| formula | space group | lab value | method | result |
|---|---|---|---|---|
| Sr2RhSi | Amm2 | - | r2SCAN | spectral position of the reflectivity minimum 540 nm; R at the reflectance dip 49 % |
| Cs2K4Zn2O5 | C2/m | - | r2SCAN + SOC | valence-band spin splitting Δv 0.00 meV; linear spin-splitting coefficient for holes 0.00 eV Å; conduction-band spin splitting 0.00 meV; k-linear conduction-band spin-splitting coefficient 0.00 eV Å |
| YAl | Cmcm | - | r2SCAN | avg. Bader charge (Y) 1.33 e; avg. Bader charge (Al) -1.33 e |
| Ba6Lu2W3O18 | R-3m | volume = 14.50 Å³/atom (diffraction) | r2SCAN | mean atomic volume 15 Å3/atom |
| Cs3Pb2PaO6 | P-3m1 | - | r2SCAN | size of the O NMR quadrupolar coupling CQ 3.53 MHz; max. NQR freq. (O) 1.06 MHz |
| ScCo2B2 | I4/mmm | - | r2SCAN | bulk resistivity times mean free path along the axis where the product is largest 12.3 ×10⁻¹⁶ Ω m² |
| Sr3AlP3 | Cmce | - | r2SCAN+rVV10 | E_f -1.3 eV atom⁻¹ |
| Ba2MgAl3Ge4 | P-4m2 | - | r2SCAN | spectral position of the reflectivity minimum 630 nm; R at the reflectance dip 45 % |
| Hf2Pd9Pt | P4/mmm | - | r2SCAN | Fermi-level DOS projected onto Hf 5d orbitals (per eV per Hf atom) 0.38; Fermi-level DOS projected onto Pd 4d orbitals (per eV per Pd atom) 0.32; Fermi-level DOS projected onto Pt 5d orbitals (per eV per Pt atom) 1.38 |
| Sr3Bi2O | Cmcm | - | r2SCAN+rVV10 | oxygen electric field gradient (Vzz) -1.10 ×10²¹ V/m²; oxygen electric field gradient (EFG) asymmetry parameter 0.99; size of the O NMR quadrupolar coupling CQ 0.683 MHz; max. NQR freq. (O) 0.181 MHz |
| CaTi2O2(PO4)2 | Fdd2 | - | r2SCAN | average electron effective mass 3.60 m_0 |
| KTa(PO4)2 | P-3 | - | r2SCAN shifted to the HSE06 gap | direct optical absorption onset E_onset at 1 μm⁻¹ 5.44 eV; calculated excess of the optical onset over the energy gap 0.08 eV; direct optical absorption onset E_onset at 10 μm⁻¹ 5.48 eV; optical absorption coefficient for vertical transitions at a wavelength of 589 nm 0.00 per μm; photovoltaic efficiency limit of a 0.5 μm film from direct optical transitions 0.0 % |
| KBaVF6 | P3m1 | - | r2SCAN+U | 3p orbital population per K atom (occupied states) 6.0; potassium 3p band centre (filled states only, valence band top at zero) -12.61 eV; 5p orbital population per Ba atom (occupied states) 5.9; barium 5p band centre (filled states only, valence band top at zero) -11.75 eV; 3d orbital population per V atom (occupied states) 2.9; vanadium 3d band centre (filled states only, valence band top at zero) -2.43 eV |
| Np2PuO6 | Immm | - | r2SCAN+U | largest spin magnetic moment in an atom-centered sphere 3.66 μ_B |
| Sc3Ru2Cd | P4/mmm | - | r2SCAN | mean atomic volume 18 Å3/atom |
| CsCuCmS3 | Cmcm | - | r2SCAN+rVV10 | E_form (SOC) -1.458 eV atom⁻¹; total DOS at the Fermi energy calculated with SOC 0.51 per eV per atom |